1. Hf3Al4C6 (space group R-3m): r2SCAN mean atomic volume 11.9 A^3/atom
2. CsBaP (space group Pbcn): r2SCAN+rVV10 bulk modulus K 24 GPa
3. Hf2CBr2 (space group P-3m1), spin-orbit: if heavy: the Boltzmann equation for a metal (r2SCAN, scaled by Ziman's formula, with PBEsol's spin-orbit correction) phonon-limited resistivity at 77 K from the Ziman formula (r2SCAN, including any spin-orbit correction) 7.13 micro-ohm cm
4. AgScSe2 (space group R3m): r2SCAN bulk modulus K 63 GPa
5. BeSb2 (space group I4_1/amd): r2SCAN mean atomic volume 26.8 A^3/atom
6. TlLa2TaMo2O12 (space group P-1): r2SCAN ΔH_f -2.80 eV/atom
7. LiAgHg2CdTe4 (space group P-42m): r2SCAN+rVV10 ρ 6.80 g/cm^3, energy relative to competing phases 42 meV per atom, crystal binding energy relative to isolated atoms 2.31 eV/atom
8. NbSe4 (space group P4/mcc): r2SCAN lowest of the three principal plasma energies 2.19 eV, plasma frequency anisotropy ω_p,mid/ω_p,max along the principal axes 0.57, solar absorptivity of a planar surface 61 %, light transmittance τ_v of a layer of thickness 10 nm under daylight illumination 37 %, LSPR quality factor −ε′/ε″ (λ = 633 nm) 0.00, 633 nm reflectivity 37 %
9. Ta2Se (space group P4/nmm): optB86b-vdW mean atomic volume 18.9 A^3/atom [observed: volume = 18.67 Å³/atom (diffraction)]
10. Os4AlSi3 (space group P4/mmm), wavelength: 1240, thickness: 10: r2SCAN yellowness (b*) -12, C* (CIE L*C*h) 13, solar absorptivity of a planar surface 46 %, light transmittance τ_v of a layer of thickness 10 nm under daylight illumination 56 %, spectral width of the hyperbolic region 0.00 eV, reflectance contrast between polarisations at 1240 nm 6 points
11. CsPtTe (space group Pnma): r2SCAN magnetic moment per atom 0.00 Bohr magnetons per atom
12. La2TiNbO3N3 (space group P21), (101) surface: r2SCAN surface energy 1.40 J m-2
13. RbCuGeS3 (space group P4cc), temperature: 300: r2SCAN four-phonon contribution to the total scattering rate of heat-carrying phonons at 300 K (BTE, r2SCAN) 15.8 %, phonon MFP at 50% of cumulative κ_L at 300 K from the Boltzmann transport equation with r2SCAN 4.9 nm
14. SiPF7 (space group P2_13), (111) surface, another cut: r2SCAN surface energy 0.04 J m-2
15. La2BiO2 (space group I4/mmm), (105) surface: r2SCAN (remark: perhaps lowered by a distortion) surface energy 0.81 J m-2
16. Fe2Ga2As2O9 (space group Pbam): r2SCAN+U shear modulus 47 GPa, Young's modulus of elasticity 120 GPa
17. pyrite-type magnesium ditelluride (space group Pa-3), temperature: 600, bands: hse06, carriers: holes, doping: 19: AMSET without the carriers' screening of phonons (r2SCAN's bands fitted to HSE06's, with spin-orbit coupling) S (AMSET, p = 10¹⁹ cm⁻³, T = 600 K) 479 μV/K, AMSET-calculated p-type power factor maximized over carrier concentration at 600 K 30.1 μW/(cm K²), p-type PF_max (AMSET, best axis, 600 K) 30.1 μW/(cm K²), p-type power factor anisotropy at 600 K (AMSET, best-axis peak over worst-axis value at the same doping) 1.0, ZT_max (p-type, T = 600 K, κ_ph assumed) 1.11
18. Li5SbO5 (space group C2/m): HSE06 calculated band-gap energy 4.66 eV
19. GaSbTe (space group Pnma): r2SCAN mean atomic volume 33.3 A^3/atom
20. InAl4N5 (space group Cmc2_1): HSE06 magnetic moment per atom 0.00 Bohr magnetons per atom
21. Ba2AuO3 (space group C2/m): r2SCAN with independent particles and HSE06's gap, at 589 nm double refraction at 589 nm (if that is longer than the direct-gap wavelength) 0.754, refractive index at 589 nm (for photon energies below the direct gap) 2.49
22. Ca2RuPdH6 (space group Fm-3m), temperature: 600, bands: hse06: Boltzmann transport at a constant relaxation time (r2SCAN's bands fitted to HSE06's, with spin-orbit coupling) thermopower of the undoped material at 600 K 183 μV/K
23. CsKHgGe (space group Pnma): G0W0@r2SCAN G0W0 onset of fast impact ionisation for electrons 2.7 eV, calculated E_g (G0W0, as used in the ionization rates) 0.50 eV, onset of fast hole impact ionization (II) in one-shot GW 1.5 eV, G0W0 electron lifetime at 15 eV above the CBM 0.47 fs
24. LiTa8Mo4N16 (space group P4/mmm): r2SCAN bulk modulus K 323 GPa